First-principles data

Ge3Si (P3m1), biaxially strained by -2% in the (0001) plane
functional: PBEsol
volume: 21.2 Å³/atom

GaAl4PAs4 (Imm2), at 6 GPa
functional: PBEsol
remark: without LO-TO splitting
highest zone-center phonon frequency: 464 cm-1

BaSrAgBi (F-43m)
functional: PET-OMat-S (machine-learned potential)
remark: without LO-TO splitting
highest zone-center phonon frequency: 93 cm-1

Pb2CuO4 (I4/mmm)
functional: MACE-MPA-0 (machine-learned potential)
volume: 14.0 Å³/atom

MgCd3HgO5 (P1)
functional: r2SCAN+rVV10
calculated band gap: 0.19 eV

RuRh2Ag (P4/mmm)
functional: PBEsol
bulk modulus: 232 GPa

CdZn2STe2 (Imm2)
functional: TASK
calculated band gap: 2.01 eV

LiHF (C2/m)
functional: PBEsol+D4
remark: without LO-TO splitting
highest zone-center phonon frequency: 4116 cm-1

InGeSb (P2_13)
functional: r2SCAN
formation energy: 0.21 eV/atom

HgZn7S6Te2 (P3m1), biaxially strained by +2% in the (0001) plane
functional: Stillinger-Weber (force field)
volume: 23.2 Å³/atom

Be3ZnS3Te (R3m)
functional: r2SCAN
lowest optical phonon at the zone centre (negative if imaginary): 113.0 cm⁻¹

BaIrH6 (R-3m)
functional: PBEsol
calculated band gap: 0.00 eV

Ba2RuRhSi2 (P-4m2)
functional: PET-MAD-S 1.6 (machine-learned potential)
shear modulus (Hill average): 31.01 GPa
Young's modulus (Hill average): 75.49 GPa
elastic constant C11: 122.7 GPa
elastic constant C12: 37.61 GPa
elastic constant C13: 17.04 GPa
elastic constant C33: 52.81 GPa

TiOs2Sn (Fm-3m)
functional: SevenNet-l3i5 (machine-learned potential)
lowest optical phonon at the zone centre (negative if imaginary): 88.15 cm⁻¹

Cs2InP (Amm2)
functional: SCAN+rVV10
volume: 40.7 Å³/atom

KTaO3 (Pm-3m), +1.5% uniaxial strain along [110], other dimensions held
functional: HSE06
calculated smallest direct gap: 4.055 eV
experiment: unstrained KTaO3 (Pm-3m): smallest direct gap = 4.15 eV (295 K, spectroscopic ellipsometry)

TiPtSi (P63mc), on the lattice of TiCoSi
functional: r2SCAN
mean distance to the nearest neighbour: 2.388 Å
mean distance from the Pt site to its 7 nearest neighbours: 2.429 Å

TiSiC2 (P63mc)
functional: LDA
volume: 11.3 Å³/atom

Si7C (Pm)
functional: MACE-MPA-0 (machine-learned potential)
formation energy: 0.17 eV/atom

Hf3Zr5S4 (Cm)
functional: HSE06
volume: 19.7 Å³/atom

Mg2PN3 (Cmc2_1), ε_[001] = -1%, uniaxial
functional: PBEsol
calculated band gap: 3.60 eV
experiment: unstrained Mg2PN3 (Cmc21): band gap = 5.3 eV (powder, N K-edge X-ray emission and absorption spectroscopy)

Be3ZnS2Se2 (R3m), (0001) biaxial strain, ε∥ = -4.5%, ε⊥ = 0
functional: r2SCAN
static dielectric constant: 7.5

CaPbHf2O6 (Imm2), biaxially strained by +1% in the (100) plane
functional: r2SCAN
volume: 13.6 Å³/atom

cuprite (Cu2O)
functional: PET-OMAD-S (machine-learned potential)
volume: 12.6 Å³/atom
experiment: volume = 12.97 Å³/atom (diffraction)

TiNi2Al3 (P4/mmm)
functional: PBEsol
formation energy: -0.59 eV/atom

NbRuNiAl (I-4m2), at 8 GPa
functional: r2SCAN
lowest optical phonon at the zone centre (negative if imaginary): 162.9 cm⁻¹

BaSrCa2N8 (P2)
functional: r2SCAN
density: 3.893 g/cm³
mean distance to the nearest neighbour: 1.628 Å
lattice constant a: 6.570 Å
lattice constant b: 4.102 Å
lattice constant c: 6.795 Å
β of the conventional cell: 103.7 °

SrCa2Tl2As4 (C2/m)
functional: TM
remark: doubtful: it includes the strain energy of another functional's geometry
formation energy: -0.62 eV/atom

GaAl3N3As (Pm), ε_[100] = +1.6%, uniaxial
functional: PET-OMat-S (machine-learned potential)
volume: 13.5 Å³/atom

Sb4GaNAs4 (I-4)
functional: rev-vdW-DF2
volume: 25.3 Å³/atom

anti-ThCr2Si2-type La2BiO2
functional: PET-OMat-S (machine-learned potential)
volume: 23.9 Å³/atom

TaWCN (Pm)
functional: PBEsol
lattice constant a: 5.061 Å
lattice constant b: 2.845 Å
lattice constant c: 5.830 Å
density: 15.46 g/cm³
mean distance to the nearest neighbour: 2.191 Å
β of the conventional cell: 90.16 °